At the r²SCAN level, CuNi₂Co₄FeB₄ (space group #6) shows a volume of 8.8 Å³ per atom. According to r2SCAN+rVV10, CoIrSe₃ (cobalt iridium selenide) (space group #14) has a volume of 17.1 Å³ per atom. According to r²SCAN, the W-Cu-Al compound W₈CuAl₅ (space group #123) has a volume of 15.3 Å³ per atom. According to r²SCAN, Sn₃Ti₈Sr₄BaO₂₄ (space group #47) has a volume of 12.1 Å³ per atom. According to r²SCAN, ScIrTe (scandium iridium telluride) (space group #216) has a volume of 20.8 Å³ per atom. At the r²SCAN level, the Co-Ni-Pd compound Co₂Ni₅Pd (space group #123) shows a volume of 11.2 Å³ per atom. According to r²SCAN, NaHg5 (space group P6/mmm) has a volume of 25.1 Å³ per atom. Experiment gives LaTa3O9 (Pnma) a volume of 12.11 Å³/atom (diffraction). According to r²SCAN, LaTa₃O₉ (lanthanum tantalum oxide) (space group #62) has a volume of 12.2 Å³ per atom. At the r2SCAN+U level, Cu3Ta7O19 (space group P63/mcm) shows a volume of 11.4 Å³ per atom. According to r²SCAN, Tm₅S₇ (thulium sulfide) (space group #12) has a volume of 21.7 Å³ per atom. At the r2SCAN+U level, Hf₂Fe₄PbSr₄Ba₄O₁₆Br₆ (space group #115) shows a volume of 18.6 Å³ per atom. According to r²SCAN, Hf2TiPt3Zn3 (space group Pnma) has a volume of 16.7 Å³ per atom. At the r2SCAN+rVV10 level, Mn₄Sb₂S₇ (space group #2) shows a volume of 19.7 Å³ per atom. At the r2SCAN+rVV10 level, TiTaS₄ (titanium tantalum sulfide) (space group #10) shows a volume of 19.4 Å³ per atom. According to PBEsol, Cs6ZnTl6Ge6 (space group R-3) has a volume of 37.8 Å³ per atom. In the lab, In2S3 (R-3c) shows a volume of 21.83 Å³/atom (diffraction). At the r²SCAN level, In₂S₃ (indium sulfide) (space group #160) shows a volume of 24.8 Å³ per atom.